Simulation summary

formula & symmetry & theory & formation energy [eV per atom] & experimental value \\
\hline
OsP3 & P-1, triclinic & r²SCAN & -0.36 & - \\
Tl3LaCu2Se4 & C2/m & r2SCAN+rVV10 & -0.81 & - \\
LiAu3 & I4/mmm, tetragonal & r²SCAN & -0.36 & - \\
bismuth(III) arsenate & Pmn2_1, orthorhombic & r²SCAN & -1.39 & BiAsO4 (phase not stated): formation enthalpy = -795.21 kJ/mol (298.15 K) \\
LiLuO2 & R-3m, rhombohedral & HSE06 & -2.94 & - \\
NaTh2Se6 & Pmm2, orthorhombic & r2SCAN+rVV10 & -1.62 & - \\
Li3CuCl4 & I4/mmm & r2SCAN+rVV10 & -1.70 & - \\
half-Heusler LuNiSb & F-43m, cubic & r²SCAN & -0.96 & - \\
NiPdZn2 & I4/mmm, tetragonal & PBEsol & -0.40 & - \\
LiNiMn2O6 & R3, rhombohedral & r2SCAN+U & -1.69 & - \\
Sr(HCO2)(OH) & P-1, triclinic & r²SCAN & -1.68 & - \\
Li2CuSi & F-43m, cubic & r²SCAN & -0.28 & - \\
GaSiAsS & P-6m2 & r2SCAN+rVV10 & -0.43 & - \\
BaSnS2 & R-3m, rhombohedral & r2SCAN+rVV10 & -1.38 & - \\
Ti4Pd3Si4 & Pm, monoclinic & r²SCAN & -0.70 & - \\
YTe & P-6m2 & PBEsol & -1.38 & - \\
LiScIn2Cl6 & Fm-3m & r2SCAN+rVV10 & -1.84 & - \\
KTa4O9F3 & P2_13, cubic & PBEsol & -2.96 & - \\
SrAlSi & P-6m2, hexagonal & r2SCAN+rVV10 & -0.48 & - \\
LiBaN & P42/mmc & r²SCAN & -0.49 & - \\
Ca2Cu2I & P-6m2, hexagonal & r²SCAN & -0.65 & - \\
Ni3ZnN & Pm-3m & r²SCAN & -0.17 & - \\
W2O5Cl2 & C2/m, monoclinic & optB86b-vdW & -1.99 & - \\
AlB2-type ThAl2 & - & r²SCAN & -0.50 & formation enthalpy = -0.485 eV/atom (298 K, direct synthesis calorimetry) \\
InAl4Sb5 & Imm2 & r2SCAN+rVV10 & -0.23 & - \\
Th4ReAu & I422, tetragonal & r²SCAN & -0.18 & - \\
rubidium germanium bromide & Amm2, orthorhombic & r2SCAN+rVV10 & -1.17 & - \\
Na9Ga25N25 & P3m1, trigonal & r²SCAN & -0.52 & - \\
Ca2TiSiO6 & Fm-3m, cubic & r2SCAN+rVV10 & -3.35 & - \\
CuInGe2P4 & I-42m, tetragonal & r²SCAN & -0.16 & - \\
BaCa3Rh3H12 & R-3m, rhombohedral & PBEsol & -0.62 & - \\
TaMoSe & P4/nmm & optB86b-vdW & -0.34 & - \\